First-principles data

DFT (r2SCAN) gives hexagonal Fe<sub>4</sub>C in P6<sub>1</sub>22 a cell volume per atom of 10.6 Å^3/atom.

r2SCAN+U+rVV10 predicts that orthorhombic Ti<sub>3</sub>O<sub>4</sub>(SO<sub>4</sub>)<sub>2</sub> in Cccm has a cell volume per atom of 11.7 Å^3/atom.

DFT (r2SCAN) predicts that hexagonal Hf<sub>2</sub>B in P-6m2 has a cell volume per atom of 16.0 Å^3/atom.

r2SCAN+rVV10 gives monoclinic YSbF<sub>8</sub> in P2<sub>1</sub> (without spin polarization) a cell volume per atom of 16.4 Å^3/atom.

DFT (r2SCAN) predicts that tetragonal Fe<sub>3</sub>Ir<sub>5</sub>B<sub>2</sub> in P4/mbm has a cell volume per atom of 12.5 Å^3/atom.

DFT (r2SCAN) gives CoPd5Ge3 in Amm2 (no spin) a cell volume per atom of 14.8 Å^3/atom.

DFT (r2SCAN) predicts that tetragonal Fe<sub>2</sub>NiCu in P4/mmm has a cell volume per atom of 11.4 Å^3/atom.

DFT (PBEsol) predicts that Ca3La2Fe2Nb2As2N6S in I4/mmm has a cell volume per atom of 15.8 Å^3/atom.

r2SCAN+U predicts that triclinic Li<sub>9</sub>Al<sub>13</sub>Cr<sub>6</sub>O<sub>30</sub> in P-1 has a cell volume per atom of 8.9 Å^3/atom.

DFT (r2SCAN) predicts that trigonal KTiCd<sub>5</sub> in P3m1 has a cell volume per atom of 24.2 Å^3/atom.

DFT (r2SCAN) gives SrBi2NiSe5 in P21/m a cell volume per atom of 28.4 Å^3/atom.

r2SCAN+U predicts that CoF2 in P42/mnm has a cell volume per atom of 11.7 Å^3/atom. When it is measured, the volume is 11.68 Å³/atom (293 K, diffraction).

DFT (r2SCAN) predicts that monoclinic Ir<sub>2</sub>PdGe in Cm has a cell volume per atom of 15.0 Å^3/atom.

DFT (r2SCAN) gives B2 cobalt aluminide a cell volume per atom of 11.4 Å^3/atom.

r2SCAN+rVV10 predicts that Na2CdOF2 in P4/nmm has a cell volume per atom of 12.3 Å^3/atom.

DFT (r2SCAN) gives TlAgSe in P4/nmm a cell volume per atom of 25.9 Å^3/atom. As measured, TlAgSe (Pnma) has a volume of 25.11 Å³/atom (diffraction).

DFT (r2SCAN) predicts that monoclinic Mo<sub>2</sub>SiO<sub>6</sub> in C2/m has a cell volume per atom of 11.2 Å^3/atom.

DFT (r2SCAN) gives hexagonal FeCoP in P-62m a cell volume per atom of 10.8 Å^3/atom.

DFT (r2SCAN) gives orthorhombic Cr<sub>2</sub>Si in Immm a cell volume per atom of 12.7 Å^3/atom.

DFT (r2SCAN) gives tetragonal In<sub>8</sub>Ti<sub>7</sub>W<sub>9</sub>N<sub>16</sub> in P4/nmm (without spin polarization) a cell volume per atom of 13.9 Å^3/atom.

DFT (r2SCAN) gives CrIr2 in I4/mmm a cell volume per atom of 13.8 Å^3/atom.

DFT (r2SCAN) predicts that Sc4CoRu7Sb4 in P-43m has a cell volume per atom of 15.9 Å^3/atom.

r2SCAN+U predicts that hexagonal Sr<sub>2</sub>ZnCoO<sub>4</sub> in P6<sub>3</sub>/mmc has a cell volume per atom of 18.3 Å^3/atom.

r2SCAN+rVV10 gives orthorhombic CsPbVSe<sub>4</sub> in P2<sub>1</sub>2<sub>1</sub>2<sub>1</sub> a cell volume per atom of 32.1 Å^3/atom.

DFT (r2SCAN) predicts that rock-salt CrSe in Fm-3m has a cell volume per atom of 18.8 Å^3/atom. Measurements on CrSe (P63/mmc) find a volume of 17.69 Å³/atom (diffraction).

DFT (r2SCAN) predicts that Ca4P2Se in Pnma has a cell volume per atom of 27.3 Å^3/atom.

r2SCAN+U gives orthorhombic CoRuO<sub>2</sub>(BO<sub>3</sub>) in P2<sub>1</sub>2<sub>1</sub>2<sub>1</sub> a cell volume per atom of 9.8 Å^3/atom.

DFT (r2SCAN) gives rhombohedral La<sub>3</sub>Ru<sub>7</sub> in R-3m a cell volume per atom of 18.6 Å^3/atom.

r2SCAN+rVV10 predicts that hexagonal scandium phosphide in P6<sub>3</sub>/mmc has a cell volume per atom of 22.9 Å^3/atom. Experiment gives ScP (Fm-3m) a volume of 18.74 Å³/atom (diffraction).

r2SCAN+rVV10 gives triclinic In<sub>2</sub>TeSe<sub>5</sub> in P1 a cell volume per atom of 28.7 Å^3/atom.

r2SCAN+U predicts that V2O3 in Pbcn has a cell volume per atom of 9.8 Å^3/atom. In experiments on V2O3 (R-3c), the volume is 9.86 Å³/atom (diffraction).

r2SCAN+rVV10 gives tetragonal LaSbTe<sub>3</sub> in P4/nmm a cell volume per atom of 32.9 Å^3/atom.